Calculated properties

Crystal, Symmetry, System, Functional, Remark, Result, experiment
AgPd2AuIn2, #156, under biaxial strain of +0.8% in the (11-20) plane, GGA-PBEsol, -, volume per atom 17 Å3/atom, -
Ru2PtNi, #187, -, vdW-DF2, -, N(E) within ~0.2 eV of EF 1.571 states/eV per atom, -
cubic NbN, -, under 1.5 GPa pressure, GGA-PBEsol, without LO-TO splitting, ω_max(Γ) 414 cm-1, -
face-centered cubic Pt, -, under biaxial strain of +1.2% in the (111) plane, PBE+SOC, -, calculated band gap Eg 0.0 eV, "unstrained Pt (Fm-3m): band gap = 0 eV (a metal, no gap)"
PtSbTe3, #166, -, LDA (VWN), -, N(E) within ~0.2 eV of EF 0.500 states/eV per atom, -
FeCoPtNi, #47, -, GGA-PBE, -, volume per atom 12 Å3/atom, -
TiCo2Ta, P4/mmm, +1.2% shear strain between [001] and [110], GGA-PBEsol, -, net spin moment 0.0 μ_B/atom, -
M-YNbO4, -, -, GGA-PBEsol, -, lowest Γ-point phonon frequency excluding acoustic modes (imaginary reported as negative) 134.1 cm-1; direction-averaged optical dielectric constant 4.923; mean long-wavelength refractive index 2.219, -
NaSr2CBr, P4mm, +0.75% uniaxial strain along [100], GGA-PBE, -, lattice parameter c 5.117 Å; calculated density 3.131 g/cm³; mean nearest-neighbour (NN) spacing 2.731 Å; minimum first-shell coordination distance d_min of Br 3.216 Å; first-shell Br bond distance (max.) 3.253 Å; mean transverse strain ε_trans -0.351 %, -
AgCu5Sn2, #25, under biaxial strain of -0.8% in the (001) plane, GGA-PBEsol, -, calculated band gap Eg 0.0 eV, -
Ni2TlAl, #123, -, GGA-PBE, -, calculated density 9.924 g/cm³; mean nearest-neighbour (NN) spacing 2.667 Å; cell length a 4.288 Å; lattice parameter c 3.173 Å; mean distance between the thallium site and the 8 closest atoms 2.667 Å, -
Pt2Ni5, #166, (11-20)-layered antiferromagnetic order, GGA-PBEsol, -, calculated density 13.54 g/cm³; mean nearest-neighbour (NN) spacing 2.468 Å, -
ScTi6W, #187, -, GGA-PBEsol, -, N(E) within ~0.2 eV of EF 1.304 states/eV per atom, -
SnPbGe2P2As2, #8, -, PET-MAD-S 1.6 (machine-learned potential), -, volume per atom 22 Å3/atom, -
Na3Cl2Br, #71, -, WC, -, lowest Γ-point phonon frequency excluding acoustic modes (imaginary reported as negative) 83.46 cm-1, -
GeO2, #20, -, PET-OMat-S (machine-learned potential), -, lowest Γ-point phonon frequency excluding acoustic modes (imaginary reported as negative) -59.07 cm-1, -
La2ScNb, #25, -, WC, -, N(E) within ~0.2 eV of EF 1.313 states/eV per atom; Fermi velocity averaged over the Fermi surface 2.545 10⁵ m/s, -
ordered In0.5Al0.5N, #156, -, GW (G₀W₀@PBE), -, calculated smallest valence-to-conduction band gap at the same k-point 2.036 eV, "In0.5Al0.5N (alloy, wurtzite, P63mc): optical gap = 2.56 eV (film, sputtered on sapphire, degenerate n-type 10^20-10^21 cm-3, Burstein-Moss shifted)"
ordered Mg0.5Cd0.5Se, #156, -, GGA-PBE, without LO-TO splitting, ω_max(Γ) 262 cm-1, -
Cs2SnBrI5, #107, under biaxial strain of +2.4% in the (001) plane, PBE+D3, -, volume per atom 46 Å3/atom, -
monoclinic AlNbO4, C2/m, +4.5% biaxial strain in the (100) plane, r²SCAN, doubtful, electron band mass 1.38 m₀, -
2H-SiC, P63mc, -1.5% biaxial strain in the (0001) plane, GFN1-xTB (tight binding), without LO-TO splitting, ω_max(Γ) 723 cm-1, "unstrained SiC (3-layer polytype, F-43m): highest zone-centre phonon = 795 cm⁻¹ (Raman)"
ordered W0.75Mo0.25Se2, #187, -0.75% strain applied along the [1-100] axis, rev-vdW-DF2, -, cell length a 3.286 Å; lattice parameter c 26.19 Å; calculated density 8.639 g/cm³; mean nearest-neighbour (NN) spacing 2.539 Å; minimum first-shell coordination distance d_min of W 2.541 Å; first-shell W bond distance (max.) 2.546 Å, -
In7GaTe4Se4, Pm, -1% uniaxial strain along [100], LDA, doubtful: the gap is so narrow that the bands may be crossed or inverted, calculated smallest valence-to-conduction band gap at the same k-point 0.095 eV, -
V2O5, #65, -, GGA-PBE, -, N(E) within ~0.2 eV of EF 0.183 states/eV per atom, -
Ta2NiS5, -, nanosheet, r²SCAN, -, E_vac − E_CBM 5.4 eV, -
B2NSb, #187, -, LDA, -, ΔEf 1.5 eV atom⁻¹, -
BaAl2SnO6, #155, -, HSE06@PBE, -, calculated smallest valence-to-conduction band gap at the same k-point 1.690 eV, -
CdMnTe2, R3m, -, GGA-PBEsol, not the ground state, ΔEf -0.1 eV atom⁻¹, -
Sr2ZrTiO6, #87, -2.25% strain applied along the [110] axis, GGA-PBEsol, -, volume per atom 13 Å3/atom, -
MgZnTe2, P-4m2, -, PET-MAD-S 1.6+D3(BJ) (machine-learned potential), -, lowest Γ-point phonon frequency excluding acoustic modes (imaginary reported as negative) 57.69 cm-1, -
LuCoSn4, #65, -, GGA-PBE, -, cell length a 4.375 Å; lattice constant b 28.57 Å; lattice parameter c 4.387 Å, -